rock-salt Zn₀.₆₇Mg₀.₃₃O with 8.33% Y substitution and 4.17% compensating cation vacancies (both per cation site), unstressed, disorder represented by a single Zn₂₆Mg₁₆Y₄O₄₈ quasirandom cell
functional: PBEsol
remark: not checked against measurements
lattice constant a: 4.306 Å

cubic In3 Mg1 in Pm3̄m
functional: RPBE
lattice constant a: 4.730 Å
experimental value: a = 4.6 Å (L1_2 (AuCu3 type))

wurtzite ZnO alloyed with Na and In at 8.33% and 8.33% of the cation sites, respectively, unstressed, disorder represented by a single Zn₄₀Na₄In₄O₄₈ quasirandom cell
functional: r²SCAN+rVV10
remark: not checked against measurements
lattice constant a: 3.288 Å
lattice constant c: 5.221 Å

BaTiO₃ (perovskite, 8 f.u.) with Y-for-Ba substitution (×2) and Ba vacancy (×1), most favorable arrangement found, cell and ions relaxed, space group P4mm, referred to pseudo-cubic axes a ≤ b ≤ c
functional: PBEsol
remark: not checked against measurements; functionals give different forms of the perovskite cell
lattice constant a: 3.847 Å
lattice constant b: 3.847 Å
lattice constant c: 4.230 Å
volume per formula unit: 62.62 Å³
mean bond angle at the anions that join octahedra: 159.5 degrees

bulk fluorite-type CoSi2, lattice relaxed to vanishing stress
functional: r²SCAN+rVV10
remark: not checked against measurements
lattice constant a: 5.307 Å

gamma-zirconium monohydride
functional: r2SCAN
lattice constant a: 3.248 Å
lattice constant c: 4.973 Å
experimental value: a = 3.243, c = 4.948 Å (diffraction)

wurtzite GaN with Mg on 8.33% of the cation sites and Si on 8.33% of the cation sites, stress-free, one quasi-random Ga40Mg4Si4N48 cell
functional: r²SCAN+rVV10
remark: not checked against measurements
lattice constant a: 3.170 Å
lattice constant c: 5.159 Å

Ca₃Zr₂O₇ (Ruddlesden-Popper), (001) film at +2% biaxial strain, space group Cmc21, the ideal Ruddlesden-Popper cell's axes a ≤ b
functional: r²SCAN+rVV10
remark: not checked against measurements
lattice constant a: 4.111 Å
lattice constant b: 4.111 Å
lattice constant c: 19.450 Å
volume per formula unit: 164.39 Å³
mean bond angle at the anions that join octahedra: 147.3 degrees

cubic Au1 In2 in Fm3̄m
functional: PBEsol
lattice constant a: 6.5393 Å
experimental value: a = 6.515 Å (fluorite type)

Pca2₁ ZrO₂ with 12.5% Tm on cation sites, compensated by vacancies on 3.12% of O sites, unstressed, disorder represented by a single Zr₂₈Tm₄O₆₂ quasirandom cell
functional: r2SCAN
remark: not checked against measurements; the polar phase is strongly distorted
lattice constant a: 5.269 Å
lattice constant b: 5.116 Å
lattice constant c: 5.142 Å

wurtzite GaN alloyed with Zn and Mo at 25% and 8.33% of the cation sites, respectively, unstressed, disorder represented by a single Ga₃₂Zn₁₂Mo₄N₄₈ quasirandom cell
functional: r²SCAN+rVV10
remark: not checked against measurements
lattice constant a: 3.219 Å
lattice constant c: 5.218 Å

Ruddlesden-Popper Sr3Ti2O7 with 2 La for Sr and 2 Sc for Ti in 2 formula units, lowest arrangement found, stress-free, space group P-1, the ideal Ruddlesden-Popper cell's axes a ≤ b
functional: PBEsol
remark: not checked against measurements
lattice constant a: 3.968 Å
lattice constant b: 3.992 Å
lattice constant c: 20.215 Å
volume per formula unit: 160.13 Å³
mean bond angle at the anions that join octahedra: 167.2 degrees
largest deviation of a cell angle from 90°: 0.2 degrees

a random zinc-blende GaAs0.5Sb0.5 alloy
functional: r2SCAN
lattice constant a: 5.900 Å
mean As-Ga bond length: 2.486 Å
mean Ga-Sb bond length: 2.629 Å

layered hexagonal GaN with Zr donors on 18.8% of the cation sublattice and compensating metal-site vacancies on 6.25% of it, flat layers imposed, unstressed, disorder represented by a single Ga₃₆Zr₉N₄₈ quasirandom cell
functional: PBEsol
remark: not checked against measurements
lattice constant a: 3.380 Å
lattice constant c: 4.727 Å

rhombohedral calcium subnitride in R3̄m
functional: RPBE
remark: without dispersion, so weakly bound layers or chains may lie too far apart
lattice constant a (hexagonal axes): 3.649 Å
lattice constant c (hexagonal axes): 19.514 Å

polar orthorhombic (Pca21) Hf0.5Zr0.5O2 with Gd on 6.25% of the cation sites and compensating vacancies on 1.56% of the O sites, (111) film at -3% biaxial strain, one quasi-random Hf15Zr15Gd2O63 cell
functional: LDA
remark: not checked against measurements
lattice constant a: 5.138 Å
lattice constant b: 4.972 Å
lattice constant c: 5.020 Å

Pca2₁ Hf₀.₅Zr₀.₅O₂ with 3.12% Ba on cation sites, compensated by vacancies on 1.56% of O sites, (111) film, +3% epitaxial strain, one Zr₁₆Hf₁₅BaO₆₃ SQS supercell
functional: r2SCAN
remark: not checked against measurements
lattice constant a: 5.364 Å
lattice constant b: 5.123 Å
lattice constant c: 5.152 Å

La/F co-substituted anatase TiO₂ with 1 La on the Ti sublattice and 1 F on the O sublattice per 16 f.u., most favorable arrangement found, cell and ions relaxed, space group Pm, axes referred to ideal anatase, a ≤ b
functional: PBEsol
remark: not checked against measurements
lattice constant a: 3.780 Å
lattice constant b: 3.783 Å
lattice constant c: 10.003 Å
volume per formula unit: 35.75 Å³
largest deviation of a cell angle from 90°: 0.3 degrees

cubic titanium(III) nitride in Fm3̄m, hydrostatic stress fixed at σ_h = 2 GPa, tensile
functional: r2SCAN
lattice constant a: 4.241 Å
experimental value: TiN (fcc metal lattice, Fm-3m) at ambient pressure: a = 4.239 Å (298 K)

AlN in the NaCl (B1) structure containing 25% zinc and 12.5% tantalum on the metal sites, unstressed, disorder represented by a single Al₃₀Zn₁₂Ta₆N₄₈ quasirandom cell
functional: LDA
remark: not checked against measurements
lattice constant a: 4.145 Å

rock salt AlN with Si on 6.25% of the cation sites and compensating vacancies on 2.08% of the cation sites, stress-free, one quasi-random Al44Si3N48 cell
functional: r2SCAN
remark: not checked against measurements
lattice constant a: 4.029 Å

cubic In1 Li2 Mg1 in Fm3̄m
functional: r2SCAN
lattice constant a: 6.6768 Å

perovskite SrHfO3, (110) film at +2% biaxial strain, space group Pnma, pseudocubic axes a ≤ b
functional: LDA
remark: not checked against measurements
lattice constant a: 4.041 Å
lattice constant b: 4.041 Å
lattice constant c: 4.117 Å
volume per formula unit: 67.17 Å³
mean bond angle at the anions that join octahedra: 156.1 degrees
largest deviation of a cell angle from 90°: 2.2 degrees

Pca2_1 HfO₂:(Y,Si) with 12.5% Y and 6.25% Si on the cation sublattice and 3.12% charge-compensating V_O on the O sublattice, unstressed, disorder represented by a single Hf₂₆Y₄Si₂O₆₂ quasirandom cell
functional: HSE06
remark: not checked against measurements; the polar phase is strongly distorted
lattice constant a: 5.308 Å
lattice constant b: 5.076 Å
lattice constant c: 5.119 Å